Calculated properties

CdInGaS₄ (R3m)
functional: HSE06+D3
volume: 22 Å³ per atom
expt.: CdInGaS4 (P3m1): volume 24.13 Å³/atom (diffraction)

CsCrI3 (P63/mmc)
functional: r2SCAN
volume: 39 Å³ per atom

Lu₂AuO₂F₃ (R-3m)
functional: HSE06
volume: 15 Å³ per atom

Ge(SO₄)₂ (P2₁/c)
functional: r2SCANh
volume: 11 Å³ per atom